compound & symmetry & system & functional & result & experiment \\
\hline
La$_{2}$AlRuO$_{6}$ & P4/mmm & at p = 3 GPa & WC & density of states within about 0.2 eV of the Fermi level 0.341 states/eV per atom & - \\
Ti3Zr2N5 & R-3m & - & PET-OMat-S (machine-learned potential) & volume 11 Å³ per atom & - \\
LaCuOTe & P4/nmm & +2.25% shear strain between [110] and [001] & PET-OMAD-S (machine-learned potential) & energy relative to the unstrained cell -1.366 meV/atom; shear stress -0.449 GPa & - \\
cubic lead(II) titanate & - & - & DFT-PBEsol & volume 12 Å³ per atom & PbTiO3 (P4mm): volume = 12.68 Å³/atom (298 K, diffraction) \\